Compound  Space group  System  Theory  Electron affinity [eV]  measured
germanium(II) sulfide(101) slab  #129  top layer Ge, then S, from the bulk band edges  HSE06  3.45  GeS (Pnma): electron affinity 4.11 eV (photoemission ionisation energy minus band gap)